In the lab, ZnInGaO4 (R-3m) shows a band gap of 3.27 eV (powder, optical gap). According to hybrid DFT (HSE06), orthorhombic ZnInGaO4 (space group Cmcm) has a computed min. direct gap of 2.82 eV and a bandgap calculated with spin–orbit coupling (SOC) of 2.74 eV.
According to DFT (r2SCAN), Ba2CaWO6 (space group I4/m) has a crystal density of 6.66 g/cm³, an energy relative to competing phases of -70 meV per atom and a cohesive energy per atom of 6.18 eV per atom.
According to DFT (r2SCAN), tetragonal PbY2O2 (space group I4/mmm) has a computed band gap Eg of 0.00 eV.
According to r²SCAN+rVV10, the (001) surface of Na2Sb3Te6 (space group C2/m) has a vacuum work function of 3.02 eV.